First-principles data

Task: estimate the HSE06 result for the (10-10) surface of CeBr3 [P63/m] (13.8 Å film) (remark: doubtful: the cells may be in different spin or electronic states, so their differences needn't come from the stated change).
Answer: calculated band gap 4.30 eV
In the lab, CeBr3 (P63/m) shows an optical gap of 3.6 eV (film, lowest absorption peak).

Task: estimate the HISS result for BaVAsO₆ [No. 149].
Answer: calculated band gap 3.65 eV

Q: What does HSE06 give for a Cs₃F₂Cl(101̄0) slab [No. 164] (slab thickness = 7.6 Å)?
A: The calculated band gap is 5.62 eV.

Q: What does r2SCAN give for the (001) surface of Y5InTe4 [I4/m] (9.1 Å film)?
A: The calculated band gap is 0.00 eV.

Task: estimate the r2SCAN+SOC result for a Pd₆Au₅In(001) slab [No. 71] (slab thickness = 18.7 Å).
Answer: calculated band gap 0.00 eV

Q: What does PBEsol give for a CrB-type MnB(100) slab (slab thickness = 7.3 Å)?
A: The calculated band gap is 0.00 eV.
Experimentally, bulk MnB (Pnma) has a band gap of 0 eV (a metal, no gap).

Q: What does PBEsol give for a ScPdSi(112̄0) slab [No. 187] (slab thickness = 10.6 Å)?
A: The calculated band gap is 0.00 eV.
In experiments on bulk ScPdSi (Pnma), the band gap is 0 eV (a metal, no gap).

Task: estimate the r2SCAN result for KLiPdCl₆ [No. 149].
Answer: calculated band gap 1.75 eV

Q: What does HSE06 give for a Sr₃Mg₂Al₄(110) slab [No. 12] (slab thickness = 8.8 Å)?
A: The calculated band gap is 0.00 eV.

Q: What does HISS give for a slab cut parallel to the (100) plane of CuGa₂AsTe₂ (thickness: approx. 10 Å, indexing: ordered cell)?
A: The calculated band gap is 0.62 eV.

Task: estimate the HSE06 result for a BaCu₂Te₂(010) slab [No. 62] (slab thickness = 8.8 Å).
Answer: calculated band gap 1.95 eV

Q: What does HSE06 give for a ST12 Ge(100) slab (H-terminated 8.9 Å slab)?
A: The calculated band gap is 1.69 eV.

Q: What does HISS+SOC give for GaSnBi [No. 107]?
A: The calculated band gap is 0.00 eV.

Q: What does HSE12 give for a rutile SnO₂(101) slab (slab thickness = 10.7 Å)?
A: The calculated band gap is 2.74 eV.
In the lab, SnO2 (P42/mnm) shows a band gap of 3.5 eV (n-type electrode).

Task: estimate the HISS result for Sc₄RuPd₃ [No. 123].
Answer: calculated band gap 0.00 eV

Task: estimate the HSE06 result for a La₃Pt₂Ge₄(010) slab [No. 12] (slab thickness = 4.3 Å).
Answer: calculated band gap 0.00 eV

Task: estimate the HSE06 result for Pt₂AuAg₃ [No. 164].
Answer: calculated band gap 0.00 eV

Task: estimate the HSE06 result for the (100) surface of LaNiCuAl2 [P4/nmm] (6.3 Å film).
Answer: calculated band gap 0.00 eV

Task: estimate the HSE06+D3(BJ) result for SbP₃S₆ [No. 26].
Answer: calculated band gap 1.09 eV

Q: What does N12 give for a MnPd₄(110) slab [No. 87] (slab thickness = 8.6 Å) (remark: not the ground state)?
A: The calculated band gap is 0.00 eV.

Q: What does HSE06 give for the (100) surface of Nb4Ru [C2/m] (12.9 Å film)?
A: The calculated band gap is 0.00 eV.

Task: estimate the PBEsol result for the (100) surface of Nb2WTiO8 [Cmmm] (3.4 Å film).
Answer: calculated band gap 0.00 eV

Q: What does HSE06 give for V₂Pd₃ [No. 11]?
A: The calculated band gap is 0.00 eV.

Q: What does PBEsol give for a slab cut parallel to the (100) plane of K₂CaBr₄ (thickness: approx. 12 Å, indexing: ordered cell)?
A: The calculated band gap is 4.29 eV.

Task: estimate the HSE06 result for Ni₆In₂Sn₃Sb [No. 25].
Answer: calculated band gap 0.00 eV

Task: estimate the r2SCAN result for an ordered PdIn₀.₅Al₀.₅(110) slab [No. 123] (slab thickness = 13.0 Å).
Answer: calculated band gap 0.00 eV

Task: estimate the HSE06 result for InGaWO₆ [No. 113].
Answer: calculated band gap 3.04 eV

Q: What does HSE06 give for a slab cut parallel to the (100) plane of BaZn₂InSn (ca. 9 Å thick, in the ordered crystal's own setting, outermost In sites occupied by Ag)?
A: The calculated band gap is 0.00 eV.

Task: estimate the PBEsol result for an ordered Ga₀.₂Al₀.₈Sb(100) slab [No. 119] (slab thickness = 8.7 Å).
Answer: calculated band gap 0.63 eV
Experimentally, Ga0.2Al0.8Sb (alloy, F-43m) has a band gap of 1.49 eV (300 K, cast ingot, p-type 8.6e17 to 2.8e18 cm-3, optical).

Task: estimate the BEEF-vdW result for the (010) surface of La3Au2Si4 [C2/m] (8.5 Å film).
Answer: calculated band gap 0.00 eV

Q: What does r2SCAN give for the (100) surface of Au3Ag [I4/mmm] (4.1 Å film)?
A: The calculated band gap is 0.00 eV.

Q: What does HSE06 give for a (010) film of CaIr2B2 (about 9 Å thick, with Mg for the outermost Ca)?
A: The calculated band gap is 0.00 eV.